Ag3Al2C (space group P63/mmc, No. 194), (10-10) surface / r²SCAN / work function: 4.17 eV
Pr2Se2Te (space group Pnma, No. 62) / r²SCAN / cell volume per atom: 29.4 Å^3/atom
In6Se7 (space group P21/m, No. 11) / HSE06 / computed bandgap: 0.31 eV [measured: band gap = 0.73 eV (300 K, microtransmittance)]
Cs3PtRbTe (space group P21/m, No. 11) / r2SCAN+rVV10 / ρ: 5.23 g cm⁻³ / cohesion energy: 2.63 eV per atom
NbO3Ra (space group P63/mmc, No. 194), (10-12) surface / r2SCAN+rVV10 / work function: 2.32 eV
Pd2PtCu4 (space group R-3m) / r²SCAN / ρ: 11.89 g cm⁻³ / energy relative to the most stable decomposition products: 70 meV per atom / cohesion energy: 4.28 eV per atom / electronic density of states at the Fermi level N(EF): 0.45 per eV per atom
CaAl2O4 (calcium monoaluminate) (space group P63, No. 173) / r²SCAN / cell volume per atom: 12.8 Å^3/atom [measured: CaAl2O4 (P21/c): volume = 12.73 Å³/atom (diffraction)]
pyrochlore samarium dititanate / r²SCAN / bulk modulus B: 202 GPa [measured: bulk modulus = 185.4 GPa (pyrochlore, single crystal, single-crystal high-pressure XRD)]
V3(PO4)2 (vanadium(II) phosphate) (space group Cmce, No. 64), neutral vanadium monovacancy / r2SCAN+U / total magnetic moment change ΔM upon vacancy formation: 2.44 μ_B
Ca2Mg3NiO24Pb2Sr4W4 (space group P-1, No. 2) / r²SCAN / ρ: 7.11 g cm⁻³ / cohesion energy: 5.85 eV per atom
AlFe4Ir3 (space group P21/m, No. 11) / r²SCAN / rigidity modulus: 117 GPa / E: 300 GPa
CoFe3Sc4 (space group P4/nmm, No. 129) / r²SCAN / magnetization M: 0.67 μB per atom